Computed values

Within HSE, lambda-NdBO$_{3}$ (at 3 GPa) is found to have a net magnetization of 0.60 μB/atom. Y2AlCoO6 (P-6m2) (on the lattice of Y2MnCoO6) was studied in GGA-PBE, where its net magnetization equals 0.19 μB/atom. Co$_{2}$Ni$_{2}$Cu (R3m) (+0.75% biaxial strain in the (0001) plane) was studied in GGA-PBEsol, where its net magnetization equals 0.85 μB/atom. MoVS$_{4}$ (P$\bar{6}$m2) (-1% uniaxial strain along [1-100]) was studied in PBE+D3(BJ), where its net magnetization equals 0.12 μB/atom. Li3WF6 (Fm-3m) was studied in GGA-PBEsol, where its ΔE$_{f}$ equals -2.16 eV/atom. Within GGA-PBEsol, Ba$_{2}$HgGa$_{2}$O$_{6}$ (R$\bar{3}$m) is found to have an electron effective mass of 0.21 mₑ. Within GGA-PBE, ThCr2Si2-type LaNi$_{2}$As$_{2}$ is found to have a ΔE$_{f}$ of -0.81 eV/atom. A sheet of HfZrS4 (+3% uniaxial strain in its plane, at right angles to a shortest lattice vector) was studied in GGA-PBE, where its calculated band gap E$_{g}$ equals 1.22 eV. LaAu (Pm$\bar{3}$m) was studied in GGA-PBEsol, where its calculated density equals 10.90 g/cm³, its avg. NN distance r$_{NN}$ equals 3.215 Å, its unit cell dimension a equals 3.713 Å and its average of the 8 shortest interatomic distances from the Au site equals 3.215 Å. Within r²SCAN, Ba$_{2}$SrHf$_{3}$O$_{9}$ (P4/mmm) is found to have an electron effective mass of 0.49 mₑ. WSiC$_{2}$ (P3m1) was studied in r²SCAN, where its DOS within ~0.4 eV of E$_{F}$ equals 0.338 states/eV per atom. Within rigid-ion Morse (force field), rhombohedral BaTiO$_{3}$ (+2.4% biaxial strain in the (0001) plane) (remark: doubtful) is found to have an energy relative to the unstrained structure of 16.33 meV/atom and a ⟨σ$_{∥}$⟩ (tension positive) of 8.151 GPa. Na$_{2}$AuInP$_{2}$ (P$\bar{4}$m2) was studied in GGA-PBE, where its wavenumber of the lowest-lying optical phonon at the Brillouin zone centre (negative if imaginary) equals -90.53 cm^-1. Within PW91, KCaI3 (P4/mbm) (remark: without LO-TO splitting) is found to have a highest phonon wavenumber at q = 0 (without LO–TO splitting) of 177 cm^-1. Within rSCAN, Mg$_{3}$P (Pm$\bar{3}$m) is found to have a DOS within ~0.2 eV of E$_{F}$ of 0.373 states/eV per atom. Within HSE, SiBr$_{3}$ (C2/m) (+3.38% shear strain between [100] and [010]) is found to have a calculated direct gap E$_{g}$,dir of 5.129 eV. Within GGA-PBE, SnSi$_{3}$C$_{2}$Ge$_{2}$ (Cm) (+1% biaxial strain in the (001) plane) is found to have a mean atomic volume of 17.1 Å³/atom. Hg$_{3}$Zn$_{2}$S$_{3}$Se$_{2}$ (Cm) was studied in GGA-PBE, where its mean atomic volume equals 25.5 Å³/atom. Within GGA-PBE, Au$_{7}$Zn (P2/m) (-0.75% uniaxial strain along [010]) is found to have a DOS within ~0.2 eV of E$_{F}$ of 0.290 states/eV per atom. Within PW91, a 2D form of NbW$_{2}$S$_{5}$Se is found to have a DOS within ~0.2 eV of E$_{F}$ of 0.381 states/eV per atom. Within PBE+D3(BJ), Ti4SSe7 (Pm) is found to have a ΔE$_{f}$ of -1.03 eV/atom. SnZnTe2 (R-3m) (at 3 GPa) was studied in PW91, where its DOS within ~0.2 eV of E$_{F}$ equals 0.320 states/eV per atom and its avg. Fermi velocity v$_{F}$ equals 8.443 10⁵ m/s. A 2D form of Ga$_{2}$SeS (-2% biaxial strain in its plane) was studied in GGA-PBEsol, where its calculated band gap E$_{g}$ equals 2.20 eV. Within GGA-PBEsol, Sr$_{2}$TiHfO$_{6}$ (P4/mmm) is found to have a ΔE$_{f}$ of -3.28 eV/atom. fluorite-type CoSi$_{2}$ (-2% biaxial strain in the (001) plane) was studied in GGA-PBEsol, where its mean atomic volume equals 12.3 Å³/atom. Measurements on unstrained CoSi2 (Fm-3m) find a volume of 12.87 Å³/atom (diffraction). Within GGA-PBE, Fe$_{2}$PtPdNi$_{8}$ (Pm) (-4.5% uniaxial strain along [001]) is found to have a DOS within ~0.4 eV of E$_{F}$ of 1.091 states/eV per atom, a spin polarisation of the electronic states near the Fermi level of -55.10 %, a highest spin magnetic moment among all atomic sites of 2.939 Bohr magnetons, an energy relative to the unstrained structure of 13.39 meV/atom and a uniaxial stress σ (positive in tension) of -7.438 GPa. Within MACE-MPA-0+D3(BJ) (machine-learned potential), ZrTiS$_{4}$ (P$\bar{3}$m1) is found to have a mean atomic volume of 20.6 Å³/atom. Within LDA, Hf$_{2}$Au (I4/mmm) (-0.75% biaxial strain in the (001) plane) is found to have a DOS within ~0.2 eV of E$_{F}$ of 0.380 states/eV per atom and an avg. Fermi velocity v$_{F}$ of 4.983 10⁵ m/s. Within GGA-PBEsol, Ag$_{2}$Cu$_{3}$Al$_{5}$ (C2/m) (+6.75% shear strain between [001] and [010]) is found to have a DOS within ~0.2 eV of E$_{F}$ of 0.219 states/eV per atom, an energy relative to the unstrained structure of 13.33 meV/atom and a stress in shear of 4.098 GPa. Ti$_{5}$Al$_{2}$C$_{3}$ MAX phase was studied in PET-OMAD-S (machine-learned potential), where its mean atomic volume equals 12.9 Å³/atom. Fe$_{21}$In$_{2}$B$_{6}$ (Fm$\bar{3}$m) was studied in GGA-PBE, where its net magnetization equals 1.49 μB/atom. Within GGA-PBEsol, B2 NiMn (Pm$\bar{3}$m) (-3% uniaxial strain along [111]) is found to have a mean atomic volume of 11.7 Å³/atom. Experimentally, unstrained NiMn (Pm-3m) has a volume of 13.23 Å³/atom (diffraction).